{"formula": "SnPt2Sc", "sg": "Cmcm", "xc": "r2SCAN", "shear modulus μ [GPa]": 47.4, "elastic modulus [GPa]": 128, "transverse contraction ratio": 0.35, "D_calc [g/cc]": 12.4, "bulk modulus B [GPa]": 138, "Ranganathan–Ostoja-Starzewski anisotropy index": 1.0}
{"formula": "Zn6AuPt3", "sg": "P21/m", "xc": "r2SCAN", "Pt 5d electron count per atom (filled states)": 9.3, "centroid of the occupied Pt 5d PDOS (E_F = 0) [eV]": -3.55, "Au 5d electron count per atom (filled states)": 9.7, "centroid of the occupied Au 5d PDOS (E_F = 0) [eV]": -5.31, "Zn 3d electron count per atom (filled states)": 10, "centroid of the occupied Zn 3d PDOS (E_F = 0) [eV]": -7.73}
{"formula": "Sn2Cu4Sr", "sg": "I4/mcm", "xc": "r2SCAN", "CIELAB lightness": 76, "color coordinate a*": 1, "color parameter b*": -2, "C* value in CIELAB color space": 2}
{"formula": "Zn2Pd4Y3", "sg": "C2/m", "xc": "r2SCAN", "mean atoms-in-molecules (AIM) basin volume for Y [Å3]": 15.7, "mean atoms-in-molecules (AIM) basin volume for Pd [Å3]": 24.6, "mean atoms-in-molecules (AIM) basin volume for Zn [Å3]": 16.7}
{"formula": "Ca2IrCu2", "sg": "C2/c", "xc": "r2SCAN", "imaginary part of the interband dielectric function at 3 eV": 9.5, "imaginary part of the interband dielectric function at 5 eV": 5.4}
{"formula": "NpPa6N12", "sg": "R-3", "xc": "r2SCAN", "avg. Bader charge (Pa) [e]": 2.62, "avg. Bader charge (Np) [e]": 2.38, "avg. Bader charge (N) [e]": -1.51}
{"formula": "Ca2PdCu", "sg": "P21/m", "xc": "r2SCAN", "real part of the dielectric function at 633 nm": -8.8, "ε_2 at 633 nm": 14}
{"formula": "ZnPdPr", "sg": "P-62m", "xc": "r2SCAN", "R at λ = 450 nm [%]": 48, "R at λ = 550 nm [%]": 56, "R at λ = 633 nm [%]": 56, "R at λ = 650 nm [%]": 57}
{"formula": "AgK2RbO2", "sg": "Pnnm", "xc": "r2SCAN with spin–orbit coupling", "valence-band spin splitting [meV]": 0.00, "linear spin-splitting coefficient for holes [eV Å]": 0.00, "spin splitting of the conduction band [meV]": 0.00, "conduction-band spin-splitting constant α [eV Å]": 0.00}
{"formula": "AuPdTi2", "sg": "P4/mmm", "xc": "r2SCAN", "imaginary part of the interband dielectric function at 0.5 eV": 98, "imaginary part of the interband dielectric function at 0.75 eV": 49, "imaginary part of the interband dielectric function at 1 eV": 35, "imaginary part of the interband dielectric function at 1.25 eV": 25, "imaginary part of the interband dielectric function at 1.5 eV": 18, "imaginary part of the interband dielectric function at 2 eV": 14}
{"formula": "BiRuMg", "sg": "I4/mmm", "xc": "r2SCAN", "real part of the dielectric function at 633 nm": 12, "ε_2 at 633 nm": 24}
{"formula": "palladium dioxide", "sg": "R-3m", "xc": "r2SCAN with spin–orbit coupling", "valence-band spin splitting [meV]": 0.00, "linear spin-splitting coefficient for holes [eV Å]": 0.00, "spin splitting of the conduction band [meV]": 0.00, "conduction-band spin-splitting constant α [eV Å]": 0.00}
{"formula": "Tc2YbO8", "sg": "P-3m1", "xc": "r2SCAN+rVV10", "abs. cross section per particle volume (small sphere in water, 400–700 nm) [μm²/μm³]": 3.4, "abs. cross section per particle volume (small sphere in water, 700–1350 nm) [μm²/μm³]": 6.6}
{"formula": "copper(I) hexafluoroarsenate", "sg": "Fm-3m", "xc": "r2SCAN", "abs. cross section per particle volume (small sphere in water, 400–700 nm) [μm²/μm³]": 24, "abs. cross section per particle volume (small sphere in water, 700–1350 nm) [μm²/μm³]": 8.6}
{"formula": "In5MgSr6", "sg": "Immm", "xc": "r2SCAN", "cell volume per atom [Å³ per atom]": 34}
{"formula": "BaH2P2O6·2H2O", "sg": "C2221", "xc": "r2SCAN", "effective mass of holes in the a direction [m₀]": 0.99, "m_h* (∥ b) [m₀]": 41}
{"formula": "Al2Cu2NbTa", "sg": "Amm2", "xc": "r2SCAN", "abs. cross section per particle volume (small sphere in water, 400–700 nm) [μm²/μm³]": 16, "abs. cross section per particle volume (small sphere in water, 700–1350 nm) [μm²/μm³]": 3.8}
{"formula": "Fe2SbI8", "sg": "Cm", "xc": "r2SCAN+U+rVV10", "Néel temperature T_N [K]": 20, "mean-field critical temperature [K]": 34, "Curie–Weiss temperature [K]": -56, "spin wave (SW) bandwidth W_SW [meV]": 4.7}
{"formula": "SnHg2Se4", "sg": "I-4", "lab value": "volume 27.55 Å³/atom (diffraction)", "xc": "r2SCAN+rVV10", "cell volume per atom [Å³ per atom]": 28}
{"formula": "Ra2OAtF", "sg": "C2/m", "xc": "r2SCAN+rVV10", "electron eff. mass (5° off the (100) normal) [m₀]": 0.27, "electron effective mass m_e* along the b direction [m₀]": 0.28, "m_e* at 5° from c [m₀]": 0.33}
{"formula": "Pd6Ba2Sb", "sg": "C2/m", "xc": "r2SCAN", "ω_p [eV]": 3.41, "√⟨v_F²⟩ [×10⁵ m/s]": 4.00, "product of resistivity and mean free path [×10⁻¹⁶ Ω m²]": 18.8, "minimum unscreened plasma frequency [eV]": 2.82, "maximum plasma energy ħω_p [eV]": 4.29, "resistivity scaling figure of merit ρλ for the best axis [×10⁻¹⁶ Ω m²]": 12.3}
{"formula": "Ca2InSn", "sg": "P4/mmm", "xc": "r2SCAN", "worst-axis ρ_0λ [×10⁻¹⁶ Ω m²]": 15.3}
{"formula": "MnCu5F12", "sg": "C2/m", "xc": "r2SCAN+U", "shortest Cu–F distance [Å]": 1.89, "shortest Mn–F distance [Å]": 2.01}
{"formula": "LuEuLiSe3", "sg": "C2/m", "xc": "r2SCAN", "Se 4p electron count per atom (filled states)": 4.8, "centroid of the occupied Se 4p PDOS (E_F = 0) [eV]": -3.74}
{"formula": "C6H6BNO4", "sg": "P21/c", "xc": "r2SCAN+rVV10", "E_hull [meV per atom]": 405, "cohesive energy [eV per atom]": 5.06, "D_calc [g/cc]": 1.60}
{"formula": "WMnZn2O6", "sg": "R3", "xc": "HSE06", "largest unsigned sphere-projected magnetic moment among manganese sites [Bohr magnetons]": 4.18}
{"formula": "Ti2BiAs", "sg": "P63/mmc", "xc": "r2SCAN", "As 4s electron count per atom (filled states)": 1.6, "centroid of the occupied As 4s PDOS (E_F = 0) [eV]": -11.84, "As 4p electron count per atom (filled states)": 3.9, "centroid of the occupied As 4p PDOS (E_F = 0) [eV]": -3.94}
{"formula": "Ga4Ir2Mn", "sg": "R-3m", "xc": "r2SCAN with spin–orbit coupling", "magneto-crystalline anisotropy energy density K_MCA [MJ/m³]": -2.11, "magneto-crystalline anisotropy energy E_MCA [meV per magnetic atom]": -1.4, "net spin magnetization [T]": 0.38}
{"formula": "Sr2Fe2OS2F2", "sg": "I4/mmm", "xc": "r2SCAN", "bulk elastic modulus [GPa]": 80}
{"formula": "Ga2Cu2MgCa", "sg": "P-3m1", "xc": "r2SCAN", "zz component of the Ca electric-field-gradient tensor in its principal axis system [×10²¹ V/m²]": -1.26, "quadrupole asymmetry parameter for calcium": 0.00, "magnitude of e²qQ/h at the Ca site [MHz]": 1.24, "highest pure quadrupole resonance frequency of calcium [MHz]": 0.266, "zz component of the Mg electric-field-gradient tensor in its principal axis system [×10²¹ V/m²]": 0.75, "quadrupole asymmetry parameter for magnesium": 0.00}
{"formula": "InPt2Mg2", "sg": "Immm", "xc": "r2SCAN", "cell volume per atom [Å³ per atom]": 18}
{"formula": "InRuCoTa", "sg": "F-43m", "xc": "r2SCAN", "avg. Bader charge (Ta) [e]": 1.18, "avg. Bader charge (Co) [e]": -0.33, "avg. Bader charge (Ru) [e]": -1.17, "avg. Bader charge (In) [e]": 0.32}